Simulation summary

r2SCAN run on Cu₂O₃ [No. 43] finished: mean atomic volume = 9.8 Å³/atom
HSE06 run on CdCaO₂ [No. 166] finished: calculated smallest direct band-gap energy Eg,dir = 3.98 eV [observed: Cd0.5Ca0.5O (alloy, Fm-3m): optical gap = 2.83 eV]
r²SCAN+U with independent particles and r²SCAN+U's gap, where absorption reaches 1 per μm run on bixbyite Ti₂O₃ [No. 206] finished: optical absorption edge taken at α = 1 μm⁻¹ = 0.77 eV
r2SCAN run on TaLuO₄ [No. 88] (remark: without LO-TO splitting) finished: highest Γ-point phonon frequency = 811 1/cm
r2SCAN run on Zn₅Ta [No. 65] finished: magnetic moment = 0.00 μB per atom
the Bethe-Salpeter equation (on r²SCAN's bands) run on GeTe₂Se₂S₆O₁₈F₆ [No. 2] finished: BSE-calculated electron–hole binding energy of the lowest-lying spin-singlet exciton = 1.439 eV, E(S1) − E(T1) = 1527.2 meV, polarization-maximized oscillator strength of the lowest bright excitonic transition = 0.6 per nm³, total oscillator strength density of the lowest-lying bright exciton = 0.21 per nm³, energy of the first non-dark singlet exciton relative to the lowest singlet = 0.000 meV, E(first bright exciton) − E(S1) = 0.000 meV
r2SCAN run on RhLa₄H₁₂ [No. 229] finished: mean atomic volume = 11.8 Å³/atom
r2SCAN run on Ta3B2N [Cmmm] finished: mean atomic volume = 11.2 Å³/atom
PBEsol+DMFT at 600 K with no U on the anions run on RhFe₃O₆ [No. 146], double counting: following, bands: pbesol, kelvin: 600, wavelength: 633 finished: PM-state gap in the DMFT optical-response calculation = 1.6 eV, reflectance at a wavelength of 633 nm from dynamical mean-field theory = 26 %, DMFT-calculated linear absorption coefficient for 633 nm light = 17.7 per μm, photon energy at which an insulator's DMFT absorption coefficient reaches 5 μm⁻¹ = 1.6 eV, solar absorptance αs of a 200 nm thick film (DMFT) = 52 %
r2SCAN run on LaIrSi3 [I4mm], (110) surface finished: γ_surf = 1.40 J/m²
r2SCAN run on Mn2NiGa2B2 [P2/m] finished: shear modulus = 83 GPa, Young's modulus E = 210 GPa
r²SCAN+rVV10 run on MoO₃ [No. 146] finished: shear modulus = 22 GPa, Young's modulus E = 61 GPa
r2SCAN run on Nb₈Ta₄ZrHf₂ [No. 87] finished: magnetic moment = 0.00 μB per atom
HSE06 run on Ba2SiO3(TeO3) [P212121] finished: calculated smallest direct band-gap energy Eg,dir = 3.91 eV, calculated band gap with SOC = 3.91 eV, ρ_calc = 4.96 g/cm3, energy relative to competing phases = 18 meV per atom
r²SCAN, at 300 K with vibrations run on Al₂MgS₄ [No. 74] finished: mean atomic volume at T = 300 K (r²SCAN, lattice vibrations included) = 23.38 Å³/atom [observed: Al2MgS4 (Pnma): volume = 19.10 Å³/atom (diffraction)]
HSE06 run on TiSi₂O₆ [No. 15] finished: ΔHf = -2.99 eV per atom
r2SCAN run on Re₄Mg₂Si₅(001) surface [No. 72] finished: workfunction = 4.12 eV
r2SCAN run on IrScS₃ [No. 62] finished: mean atomic volume = 17.4 Å³/atom
r²SCAN+rVV10, harmonic run on AgKSe [No. 63], element: Ag finished: min. optical phonon freq. at Γ (DFT-r2SCAN, neg. if imag.) = 45 1/cm, frequency of the top phonon branch at Γ at the r2SCAN level, ignoring LO-TO splitting = 247 1/cm, r2SCAN minimum phonon frequency ω_min over cell-doubling modes (< 0 if imaginary) = 17 1/cm, r2SCAN most negative phonon frequency (0 if no imaginary modes) = 0 1/cm, highest r2SCAN phonon frequency = 258 1/cm, mean vibrational frequency from the r²SCAN functional = 109 1/cm
a model fitted to full electron-phonon transport (PBEsol, on bands fitted to HSE06's, with spin-orbit coupling) run on AuLuSi [No. 216], carriers: holes finished: highest direction-averaged hole power factor (PF), modeled by a fit to full matrix elements = 56 μW/(cm K²)
r²SCAN+U run on spinel Cu2GeO4 [I41/amd] finished: ρ_calc = 5.88 g/cm3, energy relative to competing phases = 16 meV per atom
r2SCAN run on PtZnO₃ [No. 161], temperature: 300 finished: lattice thermal conductivity along the c axis at 300 K (BTE, r2SCAN) = 18.65 W m⁻¹ K⁻¹
PBEsol run on PdMgAs(111) surface [No. 216] finished: γ_surf = 0.92 J/m²
r2SCAN run on NaZn9Ga2 [I41/amd], (312) surface finished: γ_surf = 0.78 J/m²